Computed values

According to MACE-MPA-0 (machine-learned potential), CdZnSe2 (P-4m2) has a formation energy of -0.67 eV per atom.
At the DFT (PBEsol) level, NbSi₄Ti₂V (Pmmm) shows a formation energy of -0.48 eV per atom.
According to AM05, Cu₄S₂SeTe (P3m1) (remark: doubtful: it includes the strain energy of another functional's geometry) has a formation energy of -0.08 eV per atom.
According to DFT (PBEsol), CN₇Ti₈ (Cmmm) (remark: doubtful: it includes the strain energy of another functional's geometry) has a formation energy of -2.08 eV per atom.
At the PBE+U level, Cu₃Gd₃Sb₄ (I4̄3d) shows a formation energy of -0.72 eV per atom.
At the DFT (PBE) level, Nb₂S₅Se₃W₂ (P3m1) (remark: doubtful: it includes the strain energy of another functional's geometry) shows a formation energy of -0.81 eV per atom.
At the RPBE level, Mg₅O₆Zn (P2/m) (remark: doubtful: it includes the strain energy of another functional's geometry) shows a formation energy of -2.40 eV per atom.
At the WC level, cubic GeTe (Fm3̄m) shows a formation energy of -0.11 eV per atom. When GeTe (R3m) is measured, the formation enthalpy is -7.8 kcal/mol (298 K).
At the SevenNet-l3i5 (machine-learned potential) level, CuGdPb (P6₃/mmc) shows a formation energy of -0.37 eV per atom.
According to revPBE, Ru₃Si₂Y (P6/mmm) has a formation energy of -0.63 eV per atom.
At the PET-OMAD-S (machine-learned potential) level, Si2CGe (Pmm2) shows a formation energy of 0.34 eV per atom.
According to rev-vdW-DF2, GeIrNi (P6₃/mmc) (remark: doubtful: it includes the strain energy of another functional's geometry) has a formation energy of -0.12 eV per atom.
According to DFT-LDA, Ge₂S₅Se₅Sn₃ (P3m1) (remark: doubtful: it relaxed to a cell whose proportions differ from the given one's by over 8%) has a formation energy of -0.36 eV per atom.
According to DFT (PBEsol), GeMgP₂ (Pna2₁) has a formation energy of -0.29 eV per atom.
According to vdW-DF-cx, β-N₄Si₃ (P63 before optimization) has a formation energy of -1.33 eV per atom. Experiment gives N4Si3 (P63/m) a formation enthalpy of -828 kJ/mol, or -1.226 eV/atom (powder, 298.15 K, fluorine combustion calorimetry).
At the DFT (PBE) level, As₂CCa₂Y₂ (P6̄m2) (remark: doubtful: it includes the strain energy of another functional's geometry) shows a formation energy of -0.64 eV per atom.
At the r2SCAN+D3(BJ) level, C₃Ge₂Pb (P3m1) shows a formation energy of 0.91 eV per atom.
At the PET-OMat-S (machine-learned potential) level, InNiSi (I4mm) (remark: doubtful: it includes the strain energy of another functional's geometry) shows a formation energy of 0.04 eV per atom.
At the DFT (PBEsol) level, Al₃AsGa₃P₅ (P3m1) shows a formation energy of -0.46 eV per atom.
According to MACE-MPA-0 (machine-learned potential), FeB-type SiTh has a formation energy of -0.71 eV per atom. In the lab, it shows a formation enthalpy of -126 kJ/mol, or -0.653 eV/atom (298 K).
According to DFT (PBE), NaSr4Fe10P10 (I4/m) has a formation energy of -0.78 eV per atom.
At the DFT (PBEsol) level, chalcopyrite CuGaSe2 (I-42d) (remark: doubtful: it includes the strain energy of another functional's geometry) shows a formation energy of -0.45 eV per atom. Experiment gives it a formation enthalpy of -316.6 kJ/mol, or -0.8203 eV/atom.
At the DFT (PBE) level, FePtPdNi (Pmmm) shows a formation energy of -0.14 eV per atom.
According to MACE-MPA-0 (machine-learned potential), a 2D form of InSbSeTe₂ has a formation energy of -0.27 eV per atom.
According to DFT (PBEsol), Bi₃Ge₄ScTe₁₀ (Pm) has a formation energy of -0.25 eV per atom.
At the DFT (PBE) level, MoO₆S (Pmn2₁) (remark: doubtful: it includes the strain energy of another functional's geometry) shows a formation energy of -1.21 eV per atom.
According to PET-OMAD-S (machine-learned potential), C₂HfSi (P3m1) has a formation energy of -0.08 eV per atom.
At the WC level, CoIn3 (P42/mnm) (remark: doubtful: it includes the strain energy of another functional's geometry) shows a formation energy of 0.00 eV per atom.
At the r2SCAN+D3(BJ) level, Al5PAs4 (R3m) (remark: doubtful: it includes the strain energy of another functional's geometry) shows a formation energy of -0.62 eV per atom.
At the DFT (PBEsol) level, O₈Ti₃Zr (P4̄m2) shows a formation energy of -3.23 eV per atom.
According to r2SCAN+rVV10, Ga₂IN (P6̄m2) has a formation energy of -0.02 eV per atom.
According to DFT-LDA, Ta6VC7 (Immm) (remark: doubtful: it includes the strain energy of another functional's geometry) has a formation energy of -0.69 eV per atom.